Within r²SCAN+D4, Au2AlGaS4 [I-4] is found to have a mean electron effective mass of 0.14 electron masses.
Within DFT-PBEsol, Y6Cu2AlIn3 [I4mm] is found to have a calculated band gap of 0.00 eV.
AlSeCl7 [P1] (at 8 GPa) was studied in MACE-MPA-0+D3(BJ) (machine-learned potential), where its volume equals 21.1 Å³ per atom. When AlSeCl7 (P1) at ambient pressure is measured, the volume is 28.02 Å³/atom (diffraction).
Within DFT-r2SCAN, BaCrNiAs2 [I-4m2] (at 4 GPa) (remark: doubtful) is found to have a net magnetic moment of 0.40 μB per atom.
Within DFT-r2SCAN, rocksalt tantalum(IV) carbide [Fm-3m] (biaxially strained by +1.6% in the (110) plane) (remark: doubtful) is found to have an energy relative to the unstrained cell of 11.26 meV/atom.
WVS3Te [P3m1] was studied in PBEsol+SOC, where its net magnetic moment equals 0.11 μB per atom.
Mg2SeTe [I-42d] (+0.75% biaxial strain in the (100) plane) was studied in DFT-r2SCAN (remark: without LO-TO splitting), where its highest zone-center phonon frequency equals 305 cm⁻¹.
SrGa2B2N [I4/mmm] was studied in SevenNet-0 (machine-learned potential), where its lowest optical phonon at the zone centre (negative if imaginary) equals 56.68 cm⁻¹.
WRu [Pmma] (in the WPt lattice) was studied in DFT (LDA), where its density of states within about 0.2 eV of the Fermi level equals 1.236 states/eV per atom and its mean Fermi velocity equals 3.510 10⁵ m/s.
Within DFT-r2SCAN, LuInNb2O8 [Cm] is found to have a volume of 14.5 Å³ per atom.
Within AM05, CsRbPb2I6 [Pmn21] is found to have a mean electron effective mass of 0.50 electron masses.
FrInSe2 [R-3m] was studied in DFT-HSE06, where its volume equals 31.3 Å³ per atom.